First-principles data

Compound & Symmetry & System & lab value & Theory & Remark & Result \\
\hline
ordered Mo₁.₅W₁.₅Ge & R32, no. 155 & superlattice period 1 + 1 & - & PBEsol+DMFT & - & largest long-lived d-shell local moment in the paramagnetic state 0.000 μB; max. instantaneous d moment 1.728 μB; quasiparticle mass renormalisation 1.051 \\
ordered BiTa₀.₅Nb₀.₅O₄ & P2, no. 3 & superlattice period 1 + 1 & - & DFT-LDA & doubtful: it includes the strain energy of another functional's geometry & E_form -2.50 eV atom⁻¹ \\
CsBrCl₂ & R3̄m, no. 166 & - & - & HSE06 hybrid DFT & - & cell volume per atom 35.2 Å³ per atom \\
WNi4 & Immm & - & - & r²SCAN-L & - & theoretical band gap 0.00 eV \\
Zr₃Ta₃Ir₂ & R32, no. 155 & - & - & MACE-MPA-0 (machine-learned potential) & - & E_form -0.34 eV atom⁻¹ \\
cubic perovskite BaNbO3 & Pm-3m & - & - & HSE06 hybrid DFT & - & average DOS within approximately ±0.4 eV of the Fermi level 0.212 states/eV per atom \\
ordered Cd₀.₅Hg₀.₅Se & P4̄m2, no. 115 & superlattice period 1 + 1 & - & HSE06 hybrid DFT & - & theoretical band gap 0.30 eV \\
Au₂In₃ & P3̄m1, no. 164 & - & - & r2SCAN meta-GGA & - & crystal density 10.52 g cm⁻³; mean nearest-neighbour distance 2.814 angstrom; unit cell dimension a 4.573 angstrom; c-axis length 6.436 angstrom; avg. distance from Au to its 11 NNs 3.171 angstrom \\
FePtCo₂Mn₄Pd₄ & P1, no. 1 & superlattice period 4 + 4 & - & GGA-PBEsol & doubtful & cell volume per atom 13.0 Å³ per atom \\
LaZrP₂ & R3̄m, no. 166 & - & - & SG4 & - & cell volume per atom 21.5 Å³ per atom \\
Cr₃Mo₃Ge₂ & R32, no. 155 & superlattice period 1 + 1 & - & HSE06 hybrid DFT & - & cell volume per atom 13.2 Å³ per atom \\
NbSeSH & R3m, no. 160 & superlattice period 1 + 1 & - & r²SCAN+D3(BJ) & - & cell volume per atom 15.8 Å³ per atom \\
CaZnBiH & P3m1, no. 156 & - & - & GLLB-SC & - & mh* (harmonic average over directions) 0.082 mₑ \\
Mo₄AlRuN₂ & P6̄m2, no. 187 & superlattice period 1 + 1 & - & AM05 & doubtful: it includes the strain energy of another functional's geometry & E_form -0.36 eV atom⁻¹ \\
SnZnS₂ & - & nanosheet, double layer, 180° relative rotation, S facing a hollow of the other layer & - & HISS & doubtful & vacuum work function 3.20 eV \\
ordered Mg₀.₅Cd₀.₅Sc₂O & R3̄m, no. 166 & superlattice period 2 + 2 & - & r2SCAN meta-GGA & - & crystal density 4.275 g cm⁻³; mean nearest-neighbour distance 2.453 angstrom; unit cell dimension a 3.233 angstrom; c-axis length 89.72 angstrom; avg. distance from Mg to its 12 NNs 3.219 angstrom; avg. distance from Cd to its 12 NNs 3.157 angstrom \\
ordered Mg₀.₅Cd₀.₅Te & Pmmn, no. 59 & superlattice period 4 + 4 & - & GGA-PBEsol & - & reflectance at 589 nm 38.21 %; refractive index at a wavelength of 589 nm 4.108; k (589 nm) 0.708; refractive index at a wavelength of 193 nm 1.224; k (193 nm) 2.327 \\
SnPbO₂ & P4mm, no. 99 & superlattice period 1 + 1 & - & DFT-LDA & - & theoretical band gap 0.59 eV \\
Ti3Sb & Cmcm & - & Ti3Sb (Pm-3n): volume = 17.76 Å³/atom (diffraction) & PET-OMat-S (machine-learned potential) & - & cell volume per atom 17.8 Å³ per atom \\
KNbO₃ & P4mm, no. 99 & - & KNbO3 (Amm2): refractive index = 2.33 (at 633 nm) & r2SCAN meta-GGA & - & reflectance at 589 nm 17.47 %; refractive index at a wavelength of 589 nm 2.436; k (589 nm) 0.000; refractive index at a wavelength of 193 nm 0.831; k (193 nm) 0.806 \\
Hf₄CN₂ & I4̄m2, no. 119 & - & - & PET-MAD-S 1.6 (machine-learned potential) & - & elastic constant C44 132.4 GPa; Poisson's ratio (Hill) 0.195; longitudinal wave velocity of the polycrystalline aggregate 5.409 km/s; S-wave velocity of the polycrystalline material 3.330 km/s; ΘD (elastic) 459.3 K \\
WFe3 & Cmcm & - & - & TM & - & net magnetic moment μ 1.42 μ_B/atom \\
ordered Hf₀.₅Zr₀.₅O₂ & Pm, no. 6 & superlattice period 1 + 1 & - & PET-OMat-S+D3(BJ) (machine-learned potential) & - & cell volume per atom 11.3 Å³ per atom \\
ordered Na₀.₅Li₀.₅TaO₃ & R3, no. 146 & superlattice period 2 + 2 & - & vdW-DF3-opt2 & - & CBM effective mass 0.78 mₑ \\